First-principles data

crystal  symmetry  theory  result  measured
LiOH  P4/nmm  DFT-r2SCAN  computed least direct gap 4.86 eV  -
AgZnF3  Pm-3m  DFT-HSE06  computed least direct gap 4.53 eV; density 5.85 g/cm³; energy above competing phases 27 meV/atom  -
TiSnF8  Cmmm  DFT-HSE06  computed least direct gap 5.97 eV  -
Y(CO3)(OH)·H2O  Cmc2_1  DFT-HSE06  computed least direct gap 7.04 eV  -
LiSiBO4  P3_121  DFT-r2SCAN  computed least direct gap 6.69 eV  -
L21 Ru2TiGe  -  DFT-HSE06  computed least direct gap 0.91 eV  -
BaSnB2Se6  R-3  DFT-HSE06  computed least direct gap 1.44 eV  -
MnCrO2(OH)2  P2_1/c  r²SCAN+U  computed least direct gap 1.02 eV  -
CrMoBr6  P42/m  r²SCAN+U+rVV10  computed least direct gap 2.21 eV  -
ZrSe2S  P21/m  DFT-HSE06  computed least direct gap 1.41 eV  -
K2Cu2ThS4  C2/m  DFT-HSE06  computed least direct gap 1.90 eV  band gap 2.17 eV (optical measurement)
LiCuNbO4  C2/c  DFT-r2SCAN  computed least direct gap 1.59 eV  -
Ba3Sn2O5S2  I4/mmm  DFT-HSE06  computed least direct gap 1.58 eV  -
Lu2GeO5  C2/c  DFT-r2SCAN  computed least direct gap 4.32 eV  -
perovskite KCoF3  Pm-3m  r²SCAN+U  computed least direct gap 3.89 eV  -
SrCu2ThS4  Pc  DFT-HSE06  computed least direct gap 2.41 eV  -